Simulation summary

r2SCAN run on Cu2Nb2O2Rb3Te6Tl (P-1, No. 2) finished: energy of formation = -1.06 eV per atom
r2SCAN run on body-centered cubic vanadium metal, spin-unpolarized finished: energy of formation = 0.00 eV per atom
r2SCAN run on C8ScZr7 (Fm-3m, No. 225) finished: energy of formation = -0.93 eV per atom
r2SCAN run on CsNb3O6 (R-3) finished: energy of formation = -2.60 eV per atom
r2SCAN run on Al3KMgO12Si2Ti (C2, No. 5) finished: energy of formation = -3.13 eV per atom
r2SCAN run on Ca3Ag6As4S12 (R3) finished: energy of formation = -0.71 eV per atom
r2SCAN+U run on O6TiV2 (P42/mnm, No. 136) finished: energy of formation = -2.73 eV per atom
HSE06+D3 run on BrCuHgTe (Pmma, No. 51) finished: energy of formation = -0.28 eV per atom
r2SCAN+rVV10 run on NaAc5Se8 (I-4) finished: energy of formation = -2.30 eV per atom
PBEsol run on Al2MgPt2 (I4/mmm, No. 139) finished: energy of formation = -0.85 eV per atom
r2SCAN run on O12Sc5Tl3 (R3, No. 146) finished: energy of formation = -2.67 eV per atom
r2SCAN+rVV10 run on Br6CsIn3 (Pnnm, No. 58) finished: energy of formation = -1.10 eV per atom
r2SCAN run on AlNi5Si (P4/mmm, No. 123) finished: energy of formation = -0.40 eV per atom
r2SCAN run on Cs8F21H3K4La4 (P-1, No. 2) finished: energy of formation = -3.13 eV per atom
r2SCAN run on Ni9Pt7 (R-3m, No. 166) finished: energy of formation = -0.08 eV per atom
r2SCAN run on NaRhSn2 (I-42d, No. 122) finished: energy of formation = -0.07 eV per atom
r2SCAN run on Ir3PdSb4 (P63/mmc, No. 194) finished: energy of formation = -0.28 eV per atom
r2SCAN+rVV10 run on GaAl3Sb2As2 (P-4m2) finished: energy of formation = -0.39 eV per atom
r2SCAN run on Heusler MnRh2Sn (Fm-3m, No. 225) finished: energy of formation = -0.60 eV per atom
r2SCAN+rVV10 run on AsGeInO6 (P321, No. 150) finished: energy of formation = -1.73 eV per atom
r2SCAN run on C3Ga2Mo4 (P-6m2, No. 187) finished: energy of formation = -0.10 eV per atom
r2SCAN run on Be2CuPt4 (I4/mmm, No. 139) finished: energy of formation = -0.54 eV per atom
r2SCAN run on Ba2AlNbO6 (barium aluminum niobate) (P63mc, No. 186) finished: energy of formation = -3.20 eV per atom
r2SCAN run on EuGe2-type barium silicide finished: energy of formation = -0.42 eV per atom [measured: BaSi2 (Pnma): formation enthalpy = -140 kJ/mol (powder, Knudsen effusion vapour pressures)]